First-principles data

Compound  Symmetry  System  Theory  Remark  Result  measured
Sr2ZrSnO6  C2/m  -  rigid-ion Morse (force field)  -  volume per atom 13.7 Å3/atom  -
Cs3KPt2H4  P-4m2  -  r²SCAN  -  volume per atom 29.0 Å3/atom  -
monoclinic SnTaNbS5O  #8  -  r²SCAN  -  calculated band-gap energy 0.29 eV  -
monoclinic MgZnHf4In6  #12  -  r²SCAN  -  electronic density of states near the Fermi level (within about 0.4 eV) 0.359 states/eV per atom; maximum zone-centre phonon frequency ω_max of the modelled cell 261.5 1/cm; enthalpy of mixing ΔH_mix from the Cmmm end members MgHf2In3 and ZnHf2In3 4.400 meV per atom  -
orthorhombic La4CuIn3  #25  uniaxial strain ε = -0.5% along [010]  r²SCAN  -  min. optical phonon freq. at Γ (imag. as negative) 26.60 1/cm  -
tetragonal Ti2ZnGe  #123  -  PET-MAD-S 1.6 (machine-learned potential)  -  shear modulus (VRH average) 55.64 GPa; isotropic Young's modulus in the Voigt–Reuss–Hill (VRH) scheme 145.1 GPa; single-crystal elastic constant C11 163.8 GPa; single-crystal elastic constant C12 96.52 GPa; single-crystal elastic constant C13 95.53 GPa; single-crystal elastic constant C33 210.6 GPa  -
monoclinic Si2SSe3  #8  -  r2SCAN+D3(BJ)  -  Se–neighbour distance averaged over the 2 closest atoms 2.277 Å  -
orthorhombic NaO8  #22  -  GGA-PBEsol  -  electronic density of states near the Fermi level (within about 0.2 eV) 0.360 states/eV per atom  -
tetragonal Sc5TiW2Zn4  #107  -  r²SCAN  -  theoretical density 6.901 g/cm^3; mean NN distance 2.818 Å; lattice parameter a 4.634 Å; length of lattice vector c 20.21 Å; Ti–neighbour distance averaged over the 8 closest atoms 2.799 Å; Sc–neighbour distance averaged over the 8 closest atoms 2.879 Å  -
Tl2PdHgI6  C2/m  -  r²SCAN  -  volume per atom 40.7 Å3/atom  -
monoclinic Na2Li2SnO4  #12  -  GGA-PBEsol  -  volume per atom 11.9 Å3/atom  -
rhombohedral MnCaSe2  #166  -  r²SCAN  not the ground state  total magnetic moment per atom 1.25 Bohr magnetons per atom  -
Al8N5P3  P3m1  -  BEEF-vdW  -  volume per atom 13.9 Å3/atom  -
trigonal Fe2Co3Ge  #164  uniaxial strain ε = -3% along [0001]  r²SCAN  -  electronic density of states near the Fermi level (within about 0.2 eV) 0.251 states/eV per atom; spin polarization P close to the Fermi level 15.79 %; max. atomic spin moment ms 3.132 μ_B; strain energy per atom 12.36 meV per atom; uniaxial stress (tension positive) -11.81 GPa  -
tetragonal Rh5Pt  #123  -  vdW-DF2  -  volume per atom 15.7 Å3/atom  -
tetragonal YTiC  #129  cell parameters taken from YTiO  r²SCAN  -  mean NN distance 2.069 Å; average nearest-neighbor distance at the 6-coordinate C site 2.345 Å  -
cubic Nb3Co  #225  -  HSE06  -  calculated band-gap energy 0.00 eV  -
rock-salt VC  #225  -  BEEF-vdW  -  calculated band-gap energy 0.00 eV  band gap 0 eV (NaCl type, a metal, no gap)
hexagonal MoGe2  #180  -  GGA-PBEsol  -  maximum zone-centre phonon frequency ω_max of the modelled cell 252.1 1/cm  -
tetragonal La2AsS  #123  -  r²SCAN  -  single-crystal elastic constant C13 24.25 GPa; single-crystal elastic constant C33 183.4 GPa; single-crystal elastic constant C44 30.73 GPa; Hill-averaged Poisson ratio 0.254; longitudinal sound velocity vl (polycrystalline) 4.863 km/s; polycrystalline transverse sound velocity 2.793 km/s  -
tetragonal K2NaAuO  #123  -  HSE06  -  volume per atom 26.2 Å3/atom  -
orthorhombic HfO2  #29  under 5 GPa pressure  r²SCAN  without LO-TO splitting  highest optical phonon frequency at Γ 768 1/cm  HfO2 (P21/c) at ambient pressure: highest zone-centre phonon 773 cm⁻¹ (Raman scattering)
orthorhombic Sr2OIBr  #46  +1.5% biaxial strain in (100), no Poisson relaxation  r2SCANh  -  calculated band-gap energy 4.68 eV  -
trigonal WSSe  #164  -2.4% biaxial strain in (0001), no Poisson relaxation  rev-vdW-DF2  -  calculated minimum direct band gap 1.905 eV  WSSe (alloy, P63/mmc): optical gap 1.77 eV (1 layer, micro-photoluminescence peak)
Ag4SrP2  R-3m  -  PET-OMat-S (machine-learned potential)  -  formation enthalpy -0.28 eV atom⁻¹  -
tetragonal La4Pd3O8  #139  -  r²SCAN  -  lattice parameter a 4.140 Å; length of lattice vector c 25.69 Å; theoretical density 7.564 g/cm^3; mean NN distance 2.223 Å; smallest first-neighbour distance of oxygen 2.070 Å; longest O bond length in the first coordination shell 2.398 Å  -
monoclinic Pb2Mn2S3Te  #6  -  r²SCAN  -  max. atomic spin moment ms 4.266 μ_B  -
CoAgTe4  P2/m  -  PBEsol+DMFT  -  highest long-lived on-site d-electron moment in the paramagnetic (PM) phase 0.123 μ_B; max. d-shell μ_inst 1.353 μ_B; m*/m_band 1.114  -
B19 VPt  -  -  GGA-PBEsol  -  formation enthalpy -0.58 eV atom⁻¹  -
tetragonal ZnGa2SiAs4  #121  -  SCAN+rVV10  -  volume per atom 21.9 Å3/atom  -
rhombohedral Hf2GaC  #160  -  r²SCAN  -  electronic density of states near the Fermi level (within about 0.2 eV) 0.240 states/eV per atom; average electron speed at the Fermi level 6.428 10⁵ m/s  -
cubic Pd3In  #221  +1.5% biaxial strain in (111), no Poisson relaxation  HSE06  -  min. optical phonon freq. at Γ (imag. as negative) 107.4 1/cm  -